At the PBE level, ZrZn3 (Pm-3m) (remark: without LO-TO splitting) shows a maximum zone-center phonon frequency (no LO-TO splitting) of 203 1/cm.
As measured, MgScAlO4 (alloy, R-3m) has a highest zone-centre phonon of 840 cm⁻¹ (polarised Raman scattering). At the PBEsol level, MgScAlO4 (R3m) (remark: without LO-TO splitting) shows a maximum zone-center phonon frequency (no LO-TO splitting) of 719 1/cm.
According to PET-OMAD-S (machine-learned potential), Li2AuPtCd4 (R3m, rhombohedral) (remark: without LO-TO splitting) has a maximum zone-center phonon frequency (no LO-TO splitting) of 341 1/cm.
According to Stillinger-Weber (force field), Cd2Zn2S3Se (Cm) (remark: without LO-TO splitting) has a maximum zone-center phonon frequency (no LO-TO splitting) of 432 1/cm.
At the PBEsol level, K4PBr (R-3m, rhombohedral) (remark: without LO-TO splitting) shows a maximum zone-center phonon frequency (no LO-TO splitting) of 217 1/cm.
At the PBEsol level, CdZnSe2 (P6_3mc, hexagonal) (at the lattice parameters of HgZnSe2) (remark: without LO-TO splitting) shows a maximum zone-center phonon frequency (no LO-TO splitting) of 228 1/cm.
At the SevenNet-l3i5+D3(BJ) (machine-learned potential) level, indium(II) telluride (R3m, rhombohedral) (remark: without LO-TO splitting) shows a maximum zone-center phonon frequency (no LO-TO splitting) of 191 1/cm.
At the r2SCAN level, half-Heusler MnPtSn (at a pressure of 12 GPa) (remark: without LO-TO splitting) shows a maximum zone-center phonon frequency (no LO-TO splitting) of 211 1/cm.
At the PET-OMAD-S (machine-learned potential) level, ZrMoN2 (P-6m2, hexagonal) ((0001) in-plane biaxial strain of +1%) (remark: without LO-TO splitting) shows a maximum zone-center phonon frequency (no LO-TO splitting) of 581 1/cm.
At the PET-OMat-S (machine-learned potential) level, Sb4Ga3AlN8 (P3m1) (remark: without LO-TO splitting) shows a maximum zone-center phonon frequency (no LO-TO splitting) of 671 1/cm.
At the PET-OMat-S (machine-learned potential) level, Cs4HgNi3F12 (R-3m, rhombohedral) (remark: without LO-TO splitting) shows a maximum zone-center phonon frequency (no LO-TO splitting) of 444 1/cm.
According to PBEsol, spinel MgIn2O4 (Fd-3m) (remark: without LO-TO splitting) has a maximum zone-center phonon frequency (no LO-TO splitting) of 580 1/cm.
At the EAM (force field) level, TiPt2Pd (P4mm) (on the lattice of TiCo2Pd) (remark: without LO-TO splitting) shows a maximum zone-center phonon frequency (no LO-TO splitting) of 321 1/cm.
At the r2SCAN+rVV10 level, AlBNP (P-6m2) (remark: without LO-TO splitting) shows a maximum zone-center phonon frequency (no LO-TO splitting) of 1041 1/cm.
According to PBE, GeSi8C (Imm2, orthorhombic) (remark: without LO-TO splitting) has a maximum zone-center phonon frequency (no LO-TO splitting) of 546 1/cm.
According to r2SCAN+rVV10, InGaS2 (R3m, rhombohedral) (remark: without LO-TO splitting) has a maximum zone-center phonon frequency (no LO-TO splitting) of 331 1/cm.